Computed values

| Crystal | Space group | System | expt. | Method | Theoretical minimum vertical band gap [eV] |
|---|---|---|---|---|---|
| SrMgSn (001) surface | Pnma | 4.4 Å film | - | HSE06 | 1.013 |
| Cd2HgTe3 (010) surface | Cc | 6.9 Å film | - | HISS | 2.229 |
| CaSn2S3 | I4/mmm | (110) surface, 8.6 Å film | - | HSEsol | 1.138 |
| YScCu2O4 | P-3m1 | (11-20) surface, 5.0 Å film | - | LDA | 1.881 |
| MgHg3SeTe3 | R3m | - | - | HISS | 0.420 |
| Ba2AuP (11-20) surface | R3m | 9.1 Å film | - | HSE06 | 0.986 |
| ordered Ga0.6Al0.4P (010) surface | Imm2 | 9.6 Å film | - | HSE06 | 2.206 |
| MgCdSSe | P4/mmm | (110) surface, 10.9 Å film | - | HSE06 | 1.795 |
| In2PBi (110) surface | I-42d | 6.7 Å film | - | GW (G₀W₀@r2SCAN) | 1.324 |
| Na2ScO6I | R-3 | (11-20) surface, 5.5 Å film | - | HISS | 3.708 |
| Sc2BiSbTe6 | Pm | two-dimensional (2D) nanosheet, 1 layer | - | HSE06 | 1.592 |
| K2TlCl3 | Immm | - | - | HSE06 | 4.950 |
| CaAl2O4 | P21/m | - | - | HSEsol | 6.771 |
| KIrS2 | R3m | - | - | HISS+SOC | 3.032 |
| SrAl2Te4 (100) surface | P4/nbm | 12.3 Å film | - | r2SCAN | 2.249 |
| Rb2PbO3 | Pnma | - | - | HSE03 | 2.555 |
| TlI3 | Pnma | (001) surface, 14.4 Å film | - | HSE12 | 3.003 |
| YO2 (010) surface | C2/m | 7.4 Å film | - | HSE06 | 3.958 |
| ordered In0.75Ga0.25P0.25As0.75 (010) surface | Cm | 6.3 Å film | - | HSEsol | 1.320 |
| SnGeTe2 | Fdd2 | (100) surface, 15.1 Å film | - | LDA | 0.295 |
| Pb3SnS4 | P21/m | (010) surface, 10.3 Å film | - | HSEsol | 1.468 |
| RhSbS (001) surface | P213 | 9.0 Å film | - | sX-LDA | 0.619 |
| CsNa2Bi (110) surface | Fm-3m | 11.5 Å film | - | HSE06 | 0.450 |
| Rb3LaCl6 | C2/m | - | - | HSE06 | 6.423 |
| CaZnO2 | P3121 | (10-10) surface, 6.3 Å film | - | r2SCAN | 2.796 |
| PbAl2TiO6 (001) surface | C2/c | 5.5 Å film | - | PBEsol | 3.115 |
| K2LiInAs2 | Cmce | - | - | HSEsol | 1.300 |
| Sc2MoO6 (001) surface | P42/mnm | 18.5 Å film | - | HSE06 | 3.098 |
| Cu2HgSiS4 (100) surface | I-42m | 5.4 Å film | - | HSEsol+SOC | 1.775 |
| MgSn7O8 | Amm2 | - | - | sX-LDA | 2.161 |
| h-BN | P63/mmc | two-dimensional (2D) nanosheet, 1 layer | BN (hexagonal (layered), P63/mmc): smallest direct gap 6.42 eV (film, 300 K, photocurrent excitation spectroscopy) | HSE06 | 6.167 |
| hashemite (BaCrO4) | - | (100) facet, 13.5 Å film | bulk BaCrO4 (Pnma): band gap 2.6 eV | HSEsol | 4.062 |